1. CsCrP2Se7 (C2), +0.5% uniaxial strain along [100]: DFT (PBEsol) largest spin moment on one atom 3.283 μB
2. LiCo2O3 (C2/c): HSE06 hybrid DFT largest spin moment on one atom 2.589 μB
3. KV₂MoO₈ (potassium vanadium molybdenum oxide) (C2/m): PBE+U largest spin moment on one atom 0.880 μB
4. STe₂V₂ (P3m1): HSE06 hybrid DFT largest spin moment on one atom 1.855 μB
5. NaMn₃Fe₄O₁₂ (sodium manganese iron oxide) (Im3̄): r2SCAN meta-GGA largest spin moment on one atom 3.880 μB
6. Lu5Fe2B7 (Cmmm): DFT (PBE) largest spin moment on one atom 0.000 μB
7. HfTi₂MoO₈ (hafnium titanium molybdenum oxide) (Imm2): HSE06 hybrid DFT largest spin moment on one atom 1.673 μB
8. Co₂La₂O₃Se₂ (I4/mmm), AFM, alternating (101) planes: DFT (PBEsol) largest spin moment on one atom 1.498 μB; vs experiment: Co2La2O3Se2 (I4/mmm): ordered moment = 3.5 μB (for Co, at 10 K, by neutron diffraction, on a powder)
9. NaTlV₂O₆ (sodium thallium vanadium oxide) (C2/c): PBE+U largest spin moment on one atom 0.000 μB
10. Eu₄PdGe₁₂ (europium palladium germanide) (I4/mmm): PBE+U largest spin moment on one atom 6.700 μB
11. B₂CrO₇Sr₂ (P4̄2₁m): PBE+U largest spin moment on one atom 2.020 μB
12. Co₃SSe₂ (P4/nmm): DFT-LDA largest spin moment on one atom 0.000 μB
13. LiV2OF7 (Cm): PBE+U largest spin moment on one atom 1.030 μB
14. As₂CuMnO₇ (C2): r2SCAN meta-GGA largest spin moment on one atom 4.340 μB
15. Ag₂FFeO₂ (C2/m): r2SCAN meta-GGA largest spin moment on one atom 4.060 μB
16. CoCO3 (R-3c): DFT (PBEsol) largest spin moment on one atom 2.442 μB
17. Nb₂V₂GaC₃ (niobium vanadium gallium carbide) (P6₃/mmc): DFT (PBE) largest spin moment on one atom 0.000 μB
18. MnSeTe₃Zn₃ (Amm2), under 2 GPa: BLYP largest spin moment on one atom 4.156 μB
19. GaFe₃O₆ (gallium iron oxide) (R3): r²SCAN+rVV10 largest spin moment on one atom 4.015 μB
20. AlO₆RuSb₂ (C2/m), under 12 GPa: revTPSS (remark: doubtful) largest spin moment on one atom 0.570 μB
21. B₂CMnW₃ (Cmcm): DFT (PBE) largest spin moment on one atom 1.010 μB
22. HfVO4 (Cmmm), +0.75% uniaxial strain along [001]: r2SCAN meta-GGA largest spin moment on one atom 1.019 μB
23. MnS (R-3m): r2SCAN meta-GGA largest spin moment on one atom 4.269 μB; vs experiment: MnS (α, Fm-3m): ordered moment = 5 μB (for Mn, low temperature, neutron diffraction)
24. BrClTi (P4/nmm): LDA+U largest spin moment on one atom 1.667 μB
25. B₃CaCrO₇ (Cmme): r2SCAN meta-GGA largest spin moment on one atom 2.890 μB
26. MnP-type iron monophosphide (Pnma): DFT (PBE) largest spin moment on one atom 0.677 μB; vs experiment: ordered moment = 0.41 μB (MnP type, for Fe, double helix)
27. intermetallic EuRuAl₃ (P4/mmm): PBE+U largest spin moment on one atom 6.670 μB
28. Mn4Hf4Ge7 (I4/mmm): DFT (PBE) largest spin moment on one atom 1.790 μB
29. antifluorite potassium hexabromorhenate, under biaxial strain of +2.4% in the (001) plane: HSE06@PBE (remark: not the ground state) largest spin moment on one atom 2.198 μB
30. intermetallic EuNb₆Cd₂Sn₄ (P6/mmm): PBE+U largest spin moment on one atom 6.710 μB
31. Ti₃VO₈ (titanium vanadium oxide) (C222), -3% uniaxial deformation along [100]: DFT (PBE) largest spin moment on one atom 0.837 μB
32. YCrO3 (Pnma), spins ferromagnetic: PBE+U largest spin moment on one atom 2.807 μB; vs experiment: YCrO3 (Pnma): ordered moment = 2.96 μB (for Cr, 4.2 K)